DFT results

RuPd3SiGe3 [Pm]
functional: r²SCAN
mean distance from Ge to its 8 nearest neighbours: 2.629 Å
mean distance from Si to its 8 nearest neighbours: 2.602 Å

gallium iron nitride (Ga4Fe4N) [I4/mmm]
functional: r²SCAN
net moment: 0.6 μB per atom

FrAu3Se2 [P-3m1], Mg substituting for Au, 1 in 18
functional: HSE
calculated widest gap near the Fermi level: 2.580 eV
calculated gap between filled and empty levels: 0.000 eV

Cs2AgFeCl6 [Fm-3m], (110) surface, 7.1 Å film
functional: r²SCAN
remark: not the ground state
calculated band gap: 1.1 eV
observed: bulk Cs2AgFeCl6 (Fm-3m): band gap = 1.55 eV

Mg5Pt6Ni [Immm], neutral Ni-on-Mg antisite (site 1 of 3), 36-atom cell
functional: r2SCAN+rVV10
spin polarisation near the Fermi level: -37.18 %
net spin moment of the cell: 3.901 μB
largest spin moment on one atom: 0.948 μB

TaNb3Se3S3 [Pm]
functional: GGA-PBEsol
longitudinal speed of sound in a polycrystal: 4.768 km/s
transverse speed of sound in a polycrystal: 2.691 km/s
elastic Debye temperature: 337.3 K

Sr2SiO4 [Fddd], (001) surface, 9.7 Å film
functional: mTASK
remark: doubtful: the result may have an error that comes from the set-up or the analysis
calculated band gap: 5.7 eV

(11-20)-oriented ordered Ge0.5Si2.5C surface [P3m1], film thickness 6.7 Å
functional: PET-OMAD-S (machine-learned potential)
surface energy: 0.8 J/m²